## In4Sb3N (P-43m)
r2SCAN results
volume: 29.2 Å³/atom

## RuB2 (Pmmn)
r2SCAN results
volume: 9.0 Å³/atom
measured: volume = 8.97 Å³/atom (diffraction)